When a (110)-oriented surface of Cs2Ni3S4 in Fmmm, orthorhombic (10.1 Å thick film) is calculated with r2SCAN meta-GGA, the net magnetic moment is 0.11 μB/atom.
When the (001) surface of LaVO4 in I41/a (11.9 Å film) is calculated with HISS+SOC, the computed smallest direct gap is 5.349 eV.
We ran vdW-DF-cx on Mo substituting for Nb (next to 4 Ge, 4 Nb, 4 Ni and 1 Si) in Nb2Ni2GeSi in P4mm (1 in 8) and found that its density of states within about 0.4 eV of the Fermi level is 0.687 states/eV per atom.
We ran DFT (PBEsol) on Au substituting for Cu in CuAsO4 in I-4 (1 in 4) and found that its computed widest gap near the Fermi level is 1.221 eV and its computed gap between filled and empty levels is 0.684 eV.
When Ti6SnGePt in P-6, hexagonal is calculated with r2SCAN meta-GGA, the density is 7.191 g/cm³, the mean distance to the nearest neighbour is 2.630 Å, the lattice constant a is 7.377 Å, the lattice constant c is 3.301 Å, the mean distance from Ge to its 9 nearest neighbours is 2.686 Å and the mean distance from Sn to its 9 nearest neighbours is 2.873 Å.
When vanadium monoboride in I4_1/amd, tetragonal is calculated with HSE12s, the density of states within about 0.4 eV of the Fermi level is 0.265 states/eV per atom.
When a neutral Pt interstitial in Sr3Pt4Zn4 in I-42m (33-atom cell, from the pure elements) is calculated with HSE06 hybrid DFT (remark: doubtful: it includes the strain energy of another functional's geometry), the formation energy is 0.06 eV.
We ran r2SCAN+rVV10 on the N_O defect in Rb3WO3F3 in R3, rhombohedral (substituted fraction x = 1/9) (remark: doubtful: differences from other cells or methods may come from unequal k-meshes, smearings or other settings) and found that its largest spin moment on one atom is 0.611 μB.
We ran r2SCAN meta-GGA on a neutral Se vacancy (site 1 of 2) in Sc4BiSe3 in Pmmm (32-atom cell, from the pure elements) and found that its formation energy is 4.31 eV.
When magnesium orthosilicate in P-3m1, trigonal is calculated with PBEsol0, the computed band gap is 7.46 eV. As measured, Mg2SiO4 (forsterite, Pnma) has an optical gap of 7.5 eV (single crystal, onset of absorption, possibly excitonic, band gap may be higher, optical transmission).
When the Te_S defect (site 2 of 8) in Ag2CdZn3Ga2S8 in P1, triclinic (substituted fraction x = 1/16) is calculated with DD-PBE0, the computed widest gap near the Fermi level is 2.514 eV and the computed gap between filled and empty levels is 2.514 eV.
When a (010)-oriented surface of scandium(III) sulfide in Fddd, orthorhombic (10.3 Å thick film) is calculated with r2SCAN+rVV10, the electron affinity is 4.37 eV.
When a (100)-oriented surface of Sc5SnTe5 in C2/m, monoclinic (6.1 Å thick film) is calculated with HSE12s, the work function is 3.99 eV.
We ran r2SCAN meta-GGA on BaMoO3 in P63/mmc and found that its lattice constant a is 5.850 Å and its lattice constant c is 9.311 Å.
We ran r2SCAN meta-GGA on a neutral He interstitial in Ag2Cu in P4/mmm (24-atom cell, Ag-rich) and found that its formation energy is 2.90 eV.
We ran SCAN+rVV10 on the neutral V_Al defect (12-fold site) in CoAl6Si2 in P31m, trigonal (27 atoms per supercell) and found that its density of states within about 0.4 eV of the Fermi level is 0.310 states/eV per atom.
When the (110) surface of Pb2SeTe in I41/amd (8.9 Å film) is calculated with HSE06 hybrid DFT, the ionization energy is 5.06 eV.
When the Hf_Ti defect in Be12Ti in I4/mmm, tetragonal (substituted fraction x = 1/4) is calculated with r2SCAN meta-GGA, the substitution energy is -0.07 eV.
We ran TASK on the neutral V_S defect in Sr3SSe2 in Immm, orthorhombic (30 atoms per supercell) and found that its net spin moment of the cell is 0.012 μB and its largest spin moment on one atom is 0.001 μB.
When the neutral V_Pd defect (next to 2 Au, 4 In and 6 Pd) in Pd5AuIn2 in I4/mmm, tetragonal (32 atoms per supercell) is calculated with r2SCAN meta-GGA, the mean outward shift of the defect site's first shell of neighbours is -0.035 Å and the largest shift of a host atom is 0.060 Å.
When the neutral Nb_i defect in TaNbC2 in P-6m2, hexagonal (32 atoms per supercell) is calculated with r2SCAN+SOC, the density of states within about 0.4 eV of the Fermi level is 0.377 states/eV per atom.
We ran r2SCAN+D3(BJ) on the neutral V_Ga defect (site 2 of 3) in InGa3Al2Sb6 in C2, monoclinic (36-atom supercell, referenced to the pure elements) and found that its formation energy is 2.59 eV.
We ran r2SCAN meta-GGA on a (11-20)-oriented surface of BiGaO3 in R-3, rhombohedral (5.2 Å thick film) and found that its ionization energy is 6.65 eV.
When Be2Si2SbAs3 in C2, monoclinic is calculated with evGW@r2SCAN, the computed band gap is 1.50 eV.
When a (100)-oriented surface of molybdenum diphosphide in Cmc2_1, orthorhombic (6.2 Å thick film) is calculated with MS-PBEl, the work function is 4.33 eV.
When a (111)-oriented surface of L12 AgCu3 in Pm-3m, cubic (4.3 Å thick film) is calculated with DFT (PBEsol) (remark: doubtful), the work function is 4.82 eV.
We ran MS-B86bl on a neutral Li interstitial in Mn2CrGeS6 in R3 (30-atom cell) and found that its density of states within about 0.4 eV of the Fermi level is 0.291 states/eV per atom, its spin polarisation near the Fermi level is 60.79 %, its net spin moment of the cell is 31.51 μB and its largest spin moment on one atom is 4.018 μB.
We ran DFT (PBEsol) on the Lu_Y defect in YCo2Ga2 in I4/mmm, tetragonal (substituted fraction x = 1/5) and found that its density of states within about 0.4 eV of the Fermi level is 0.734 states/eV per atom.
We ran r2SCAN meta-GGA on the neutral V_O defect (next to 2 Zr) in Ba3ScZr2O9 in P-3m1, trigonal (30-atom supercell, referenced to the pure elements) (remark: doubtful: it includes the strain energy of another functional's geometry) and found that its formation energy is 0.57 eV.
When a (11-20)-oriented surface of GeSi5C2 in P3m1, trigonal (6.7 Å thick film) is calculated with HSEsol, the computed band gap is 0.51 eV.
When Li2PtO3 in C2/m is calculated with HSE06 hybrid DFT, the computed widest gap near the Fermi level is 3.808 eV and the computed gap between filled and empty levels is 3.808 eV. Experiment gives Li2PtO3 (C2/m) a band gap of 2.3 eV (UV-visible reflectance).
When a sheet of Bi2Sb4S4Te5 is calculated with HSE06 hybrid DFT, the computed widest gap near the Fermi level is 0.958 eV and the computed gap between filled and empty levels is 0.958 eV.